Calculated properties

Q: What does GGA-PBE give for cubic Zr3Fe3C [Fd-3m, cubic]?
A: The lattice constant a is 11.91 Å.
When Zr3Fe3C (Fd-3m) is measured, a = 11.9 Å (eta (filled Ti2Ni type)).

Task: estimate the MACE-MPA-0 (machine-learned potential) result for Al2AsSb [P-4m2].
Answer: elastic constant C44 38.31 GPa

Q: What does HSEsol give for rhombohedral SrTiO3 (strontium titanate) [R3m, rhombohedral]?
A: The calculated smallest direct gap is 3.784 eV.
In the lab, SrTiO3 (cubic perovskite, Pm-3m) shows a smallest direct gap of 3.77 eV (single crystal, 300 K, spectroscopic ellipsometry).

Q: What does GGA-PBE give for trigonal Ta4WN4Cl4 [P3m1, trigonal] (remark: doubtful: it includes the strain energy of another functional's geometry)?
A: The formation energy is -0.38 eV per atom.

Task: estimate the GGA-PBE result for Nb4AsP3 [Cm] (+0.8% biaxial strain in the (100) plane) (remark: doubtful).
Answer: density of states within about 0.2 eV of the Fermi level 0.157 states/eV per atom

Task: estimate the DFT-LDA result for tetragonal ordered PbZr0.5Ti0.5O3 [P4mm, tetragonal] (biaxial ε∥ = +1%, (001) plane) (remark: doubtful).
Answer: electron effective mass 0.82 electron masses

Task: estimate the GGA-PBEsol result for TiMoN [F222].
Answer: density of states within about 0.4 eV of the Fermi level 0.605 states/eV per atom and energy relative to the Imma order 11.97 meV/atom

Q: What does MACE-MPA-0 (machine-learned potential) give for rhombohedral ordered LuGa0.5Al0.5O3 [R3, rhombohedral]?
A: The formation energy is -3.10 eV per atom.

Q: What does GGA-PBE give for cubic ZrN (zirconium nitride) [Fm-3m, cubic] (at a pressure of 9 GPa)?
A: The density of states at the Fermi level is 0.324 states/eV per atom and the mean Fermi velocity is 10.43 10⁵ m/s.

Q: What does MACE-MPA-0 (machine-learned potential) give for tetragonal YNbO4 (yttrium niobate) [P-4m2, tetragonal]?
A: The formation energy is -3.04 eV per atom.

Q: What does GFN1-xTB (tight binding) give for tetragonal PbBi2Te4 [I-4m2, tetragonal] (at a pressure of 6 GPa)?
A: The volume is 30.1 Å³ per atom.

Task: estimate the GGA-PBE result for orthorhombic In4Al2P3As3 [Pmm2, orthorhombic] (remark: doubtful: it includes the strain energy of another functional's geometry).
Answer: formation energy -0.33 eV per atom

Q: What does GGA-PBE give for orthorhombic Ta2WMo2 [Fmmm, orthorhombic] (+3% biaxial strain in (001), no Poisson relaxation)?
A: The density of states within about 0.2 eV of the Fermi level is 0.588 states/eV per atom.

Task: estimate the GGA-PBEsol result for Mn2Au [Cmcm] (remark: doubtful).
Answer: lattice constant c 4.045 Å and longest distance from Mn to its first shell of neighbours 2.894 Å

Task: estimate the PBE+D3(BJ) result for trigonal ordered MoS0.5SeTe0.5 [P3m1, trigonal].
Answer: volume 20.1 Å³ per atom

Task: estimate the PBE0 result for PbZrO2Se [P4/mmm] (at 12 GPa).
Answer: calculated smallest direct gap 2.024 eV

Task: estimate the GGA-PBEsol result for orthorhombic NbCoCu [Imma, orthorhombic] (biaxial ε∥ = -0.8%, (001) plane).
Answer: magnetic moment 0.07 μB per atom

Q: What does HSE06@PBE give for orthorhombic dicalcium silicide [Pnma, orthorhombic]?
A: The calculated smallest direct gap is 0.676 eV.
Experiment gives Ca2Si (Pnma) a band gap of 0.9 eV (298 K, from conductivity slope or optical absorption edge, not stated which).

Q: What does GGA-PBE give for TaGe2 [P6222] (+2.25% biaxial strain in the (0001) plane, other dimensions held)?
A: The density of states within about 0.2 eV of the Fermi level is 0.365 states/eV per atom.

Task: estimate the LAK result for monoclinic Mg3CdZn2O6 [Cm, monoclinic].
Answer: calculated smallest direct gap 1.982 eV

Task: estimate the GGA-PBEsol result for monoclinic ordered Ga0.5Al0.5P0.875Sb0.125 [Pm, monoclinic] (remark: doubtful).
Answer: electron effective mass 0.32 electron masses

Q: What does GGA-PBE give for C49 zirconium disilicide?
A: The density of states within about 0.2 eV of the Fermi level is 0.231 states/eV per atom.

Q: What does HSE06@PBE give for Li2TaNbO6 [Amm2] (+1.5% biaxial strain in the (100) plane)?
A: The calculated band gap is 5.39 eV.

Q: What does r²SCAN give for an ultrathin sheet of SbInSeTe2 (remark: doubtful: it includes the strain energy of another functional's geometry)?
A: The formation energy is -0.31 eV per atom.